First-principles data

Crystal; Symmetry; Case; Method; Remark; Highest zone-center phonon frequency [cm-1]; observed
monoclinic Sn2PtS4Se2; C2/m; +0.5% biaxial strain in the (100) plane; rVV10; without LO-TO splitting; 298; -
orthorhombic Al5N2Sb3; Imm2; -; DFT (PBEsol); without LO-TO splitting; 654; -
rhombohedral CuScSi2O6; R32; -; r2SCAN meta-GGA; without LO-TO splitting; 869; -
monoclinic ordered Bi2S0.5Se0.5Te2; Pm; -; PET-OMAD-S+D3(BJ) (machine-learned potential); without LO-TO splitting; 208; -
VNi2Zn; P4/mmm; -; DFT (PBEsol); without LO-TO splitting; 306; -
tetragonal BaSr2La; P4/mmm; -; BLYP; "doubtful: it relaxed to a cell whose proportions differ from the given one's by over 8%; without LO-TO splitting"; 99; -
wolframite NiWO4; -; +1.5% biaxial strain in the (010) plane; HSE06 hybrid DFT; "not the ground state; without LO-TO splitting"; 903; unstrained NiWO4 (monoclinic wolframite, P2/c): highest zone-centre phonon 892 cm⁻¹ (single crystal, 300 K, polarized Raman scattering)
tetragonal LaRuCoB2; I-4m2; -; HSE06 hybrid DFT; without LO-TO splitting; 654; -
rhombohedral TaB2; R-3m; -; PET-OMAD-S (machine-learned potential); without LO-TO splitting; 726; -
rhombohedral K3TaSeTe3; R3m; +2.4% uniaxial strain along [1-100], other dimensions held; DFT (PBEsol); without LO-TO splitting; 279; -
tetragonal K2HfBrI5; I4mm; -; DFT (PBEsol); without LO-TO splitting; 197; -
tetragonal LaPdMnGe2; I-4m2; +1% biaxial strain in the (110) plane; r2SCAN meta-GGA; without LO-TO splitting; 220; -
tetragonal Pd4Ni; I4/mmm; -; MEAM (force field); without LO-TO splitting; 227; -
rhombohedral Sr2CuAl; R3m; -; PET-OMat-S (machine-learned potential); without LO-TO splitting; 243; -
monoclinic Zr2ZnSi2; C2/c; -; PET-OMat-S (machine-learned potential); without LO-TO splitting; 396; -
half-Heusler TiPtGe; F-43m; +1% uniaxial strain along [001]; r2SCAN meta-GGA; without LO-TO splitting; 249; -
monoclinic ordered Ga0.8In0.2; C2/m; -; PET-OMat-S (machine-learned potential); without LO-TO splitting; 188; -
cubic perovskite BaNbO3; Pm-3m; -; DFT-LDA; without LO-TO splitting; 580; -
MgAl3O; Pm-3m; -; MACE-MPA-0 (machine-learned potential); without LO-TO splitting; 298; -
Ti6Al2As; P-62m; -; DFT (PBEsol); without LO-TO splitting; 379; -
SrAu3Ag2; P6/mmm; -; SevenNet-0 (machine-learned potential); without LO-TO splitting; 165; -
tetragonal AuCuHgSiS4; I-4; -; r2SCAN meta-GGA; without LO-TO splitting; 484; -
orthorhombic ZrMoSi4C6; Pmm2; -; DFT (PBEsol); without LO-TO splitting; 845; -
hexagonal diamond Si; P63/mmc; -1% uniaxial strain along [0001]; DFT (PBEsol); without LO-TO splitting; 509; unstrained Si (4-layer polytype, P63/mmc): highest zone-centre phonon 516 cm⁻¹ (powder, Raman at room temperature)